First-principles data

Compound & Symmetry & System & observed & Functional & Remark & Result \\
\hline
FrInTe$_{2}$ & P6$_{3}$/mmc & - & - & HSE06 hybrid DFT & - & calculated density 6.401 g/cm^3; mean distance to the closest neighbouring atom 3.235 Å; a-axis lattice constant 4.444 Å; lattice parameter c 18.00 Å; avg. NN distance at the In site (6 neighbors) 3.022 Å \\
SrHOBr & P6$_{3}$mc & - & - & r2SCAN meta-GGA & - & average electron effective mass 0.36 mₑ \\
MgZnCdS$_{3}$ & P1 & - & - & r2SCAN meta-GGA & - & formation energy from the elements -1.15 eV atom⁻¹ \\
BaIr$_{2}$Sn$_{2}$ & I4/mmm & - & - & r2SCAN meta-GGA & - & calculated energy band gap 0.00 eV \\
gamma-silicon nitride & - & +3% biaxial strain in the (111) plane & unstrained Si3N4 (Fd-3m): band gap 5.05 eV & DFT (PBEsol) & - & calculated lowest direct bandgap 2.528 eV \\
HfCoGe2 & P4/nmm & - & - & r2SCAN meta-GGA & without LO-TO splitting & ω$_{max}$(Γ) 314 cm^-1 \\
Sr$_{3}$STe$_{2}$ & P-3m1 & - & - & optB88-vdW & - & average electron effective mass 0.36 mₑ \\
BeNa$_{2}$SiSe$_{4}$ & I-4 & - & - & DFT (PBEsol) & - & calculated energy band gap 2.58 eV \\
ordered Mg$_{0.5}$Zn$_{0.5}$Zr & P4/mmm & - & - & SG4 & without LO-TO splitting & ω$_{max}$(Γ) 317 cm^-1 \\
HgTe (mercury telluride) & F-43m & +2% uniaxial strain along [111] & unstrained HgTe (F-43m): volume 34.01 Å³/atom (diffraction) & HSEsol & - & volume 34.4 Å^3/atom \\
Ag2Pd3Zn & P4/mmm & - & - & DFT (PBEsol) & - & single-crystal elastic constant C33 178.0 GPa; single-crystal elastic constant C44 89.04 GPa; directionally averaged bare plasma frequency 6.366 eV; bare in-plane plasma frequency ω$_{p}$,ab 6.495 eV; intraband plasma frequency ω$_{p}$ (E ∥ c) 6.099 eV; (ρλ)_avg over directions 10.97 10⁻¹⁶ Ω m² \\
In$_{2}$AlGaN$_{3}$Sb & Cm & on the lattice of In2AlGaN3As & - & r2SCAN meta-GGA & - & calculated energy band gap 0.00 eV \\
Ti$_{6}$W$_{3}$NiPd$_{2}$ & Immm & - & - & EAM (force field) & - & volume 16.6 Å^3/atom \\
ZnAlSbTe & R3m & - & - & DFT-LDA & - & formation energy from the elements -0.20 eV atom⁻¹ \\
Zn$_{2}$Ge$_{2}$P$_{3}$Bi & C2 & - & - & DFT (PBEsol) & - & formation energy from the elements -0.06 eV atom⁻¹ \\
Zn$_{6}$Te$_{5}$S & Cm & - & - & rVV10 & doubtful & average electron effective mass 0.19 mₑ \\